## calcite-type gallium borate
LAK results
average volume per atom: 8.8 A^3/atom
experimental value: volume 8.53 Å³/atom (100 K, diffraction)

## zinc-blende mercury selenide (F4̄3m)
PET-OMat, Reuss's bound at 300 K, on a structure that the potential relaxed and DFT didn't results
bulk modulus B: 39 GPa
experimental value: bulk modulus 50 GPa (zincblende)

## full-Heusler SnMnPd₂
vdW-DF2 results
average volume per atom: 18.2 A^3/atom
experimental value: volume 16.25 Å³/atom (diffraction)

## europium orthovanadate (EuVO₄) (I4₁/amd), geometry optimized with r2SCAN
r²SCAN with its own U and V results
Eu spin magnetic moment ms: 5.94 Bohr magnetons

## CdEuGeSe₄ (Ama2)
DFT-LDA results
average volume per atom: 25.0 A^3/atom

## chalcopyrite CuAlS2 (I-42d)
rev-vdW-DF2 results
theoretical minimum vertical gap between the valence and conduction bands: 1.73 eV
experimental value: band gap 3.5 eV (chalcopyrite, 298 K)

## Sc₂CdS₄ thiospinel, geometry optimized with r2SCAN
LC-ωPBE results
theoretical minimum vertical gap between the valence and conduction bands: 6.77 eV
experimental value: optical gap 2.3 eV (spinel, optical absorption)

## CrB-type yttrium monosilicide (Cmcm)
PBE+D3 results
a: 4.234 Å
unit-cell parameter b: 10.441 Å
length of lattice vector c: 3.798 Å
experimental value: a = 4.251, b = 10.526, c = 3.826 Å (on the paper's own axes)

## alunite (KAl₃S₂O₁₄H₆)
DFT (PBE) results
C33: 53.9 GPa
C44: 32.7 GPa
C66: 61.3 GPa

## potassium tetracyanocadmate (K₂Cd(CN)₄) (Fd3̄m)
SCAN results
a: 12.804 Å
experimental value: a = 12.84 Å (spinel)

## orthorhombic chromium monoboride
LAK results
E_f: -0.28 eV/atom
experimental value: formation enthalpy -75.31 kJ/mol (298 K)

## Nb₃CuO₈ (P2₁/c)
PBE0 results
theoretical band gap: 2.84 eV
experimental value: band gap 1.3 eV (300 K)